{"formula": "orthorhombic scandium bismuth iron oxide ScBiFe2O6", "sg": "Amm2", "case": "neutral point defect V_O (next to 1 Fe), 30-atom simulation cell", "xc": "HSE06", "remark": "not the ground state", "computed width of the largest electronic gap close to EF [eV]": 1.595, "computed energy gap between occupied and unoccupied states [eV]": 1.595, "net spin magnetization integrated over the cell [μ_B]": 28, "largest on-site spin moment [μ_B]": 3.955}
{"formula": "tetragonal TaPO5", "sg": "P4/nmm", "xc": "HSE06", "computed width of the largest electronic gap close to EF [eV]": 5.534, "computed energy gap between occupied and unoccupied states [eV]": 5.534}
{"formula": "InSbCl6", "sg": "P312", "case": "neutral Cl interstitial, 24-atom cell", "xc": "mBEEF", "computed width of the largest electronic gap close to EF [eV]": 2.000, "computed energy gap between occupied and unoccupied states [eV]": 0.972}
{"formula": "rhombohedral potassium bromide KBr3", "sg": "R-3m", "case": "point defect Te_Br (2-fold site), 1/24 substitution", "xc": "r2SCAN+rVV10", "remark": "doubtful", "computed width of the largest electronic gap close to EF [eV]": 0.763}
{"formula": "tetradymite-type Sb2SeTe2", "sg": "R-3m", "lab value": "band gap = 0.34 eV (296 K, optical transmission)", "xc": "GW (G0W0 from r2SCAN)", "remark": "doubtful", "computed width of the largest electronic gap close to EF [eV]": 0.210, "computed energy gap between occupied and unoccupied states [eV]": 0.210}
{"formula": "rhombohedral CdAl4As4S", "sg": "R3m", "case": "point defect Ge_Al (site 3 of 4), 1/16 substitution", "xc": "HSE06", "remark": "doubtful", "computed width of the largest electronic gap close to EF [eV]": 1.137, "net spin magnetization integrated over the cell [μ_B]": 0.500, "largest on-site spin moment [μ_B]": 0.029}
{"formula": "orthorhombic nickel vanadium oxide NiV2O6", "sg": "Amm2", "case": "point defect W_V (7-fold site), 1/8 substitution", "xc": "CAM-B3LYP", "remark": "doubtful", "computed width of the largest electronic gap close to EF [eV]": 4.593, "computed energy gap between occupied and unoccupied states [eV]": 4.593, "net spin magnetization integrated over the cell [μ_B]": 7, "largest on-site spin moment [μ_B]": 1.718}
{"formula": "Bi2Al4O9", "sg": "Pbam", "case": "Cd substituting for Al (6-fold site), 1 in 8", "xc": "HSE06", "remark": "doubtful", "computed width of the largest electronic gap close to EF [eV]": 3.523, "net spin magnetization integrated over the cell [μ_B]": 0.000, "largest on-site spin moment [μ_B]": 0.000}
{"formula": "tetragonal magnesium cadmium zinc sulfide MgCd6ZnS8", "sg": "P-42m", "xc": "DD-RSH-CAM", "computed width of the largest electronic gap close to EF [eV]": 2.906, "computed energy gap between occupied and unoccupied states [eV]": 2.906}
{"formula": "orthorhombic rubidium potassium gold antimonide RbKAuSb", "sg": "Amm2", "case": "point defect Zn_Au, 1/8 substitution", "xc": "HSE06", "computed width of the largest electronic gap close to EF [eV]": 1.111, "computed energy gap between occupied and unoccupied states [eV]": 0.000}
{"formula": "Pb5S3Se2", "sg": "Fmmm", "case": "Te substituting for S (site 1 of 2), 1 in 9", "xc": "HSE06", "computed width of the largest electronic gap close to EF [eV]": 0.796, "computed energy gap between occupied and unoccupied states [eV]": 0.796}
{"formula": "Ba2In2O5", "sg": "Ima2", "case": "S substituting for O (site 2 of 3), 1 in 20", "lab value": "Ba2In2O5 (Ima2): optical gap = 2.94 eV (at an unstated temperature, by diffuse reflectance spectroscopy, on a polycrystal)", "xc": "HSE06", "computed width of the largest electronic gap close to EF [eV]": 2.115, "computed energy gap between occupied and unoccupied states [eV]": 2.115}
{"formula": "stannite-type CuMn2InSe4", "xc": "r2SCAN", "computed width of the largest electronic gap close to EF [eV]": 1.188, "computed energy gap between occupied and unoccupied states [eV]": 1.188}
{"formula": "monoclinic magnesium cadmium tin oxide Mg3CdSn2O8", "sg": "C2/m", "case": "neutral point defect V_O (next to 1 Cd, 1 Mg and 2 Sn), 28-atom simulation cell", "xc": "AM05", "computed width of the largest electronic gap close to EF [eV]": 1.062, "computed energy gap between occupied and unoccupied states [eV]": 1.062}
{"formula": "orthorhombic InAl2P2Sb", "sg": "Imm2", "case": "point defect Hg_Al (next to 4 P), 1/10 substitution", "xc": "SCAN+rVV10", "computed width of the largest electronic gap close to EF [eV]": 0.598, "computed energy gap between occupied and unoccupied states [eV]": 0.000}
{"formula": "tetragonal cadmium zinc selenide CdZn3Se4", "sg": "P-4m2", "case": "point defect Sb_Zn (site 1 of 2), 4.17% Sb doping", "lab value": "CdZn3Se4 (alloy, F-43m): band gap = 2.46 eV (film, 15 K, photoluminescence)", "xc": "r2SCAN", "remark": "doubtful: the moment doesn't fit the electron count, so bands are partly filled on this k-mesh", "computed width of the largest electronic gap close to EF [eV]": 0.991, "computed energy gap between occupied and unoccupied states [eV]": 0.000}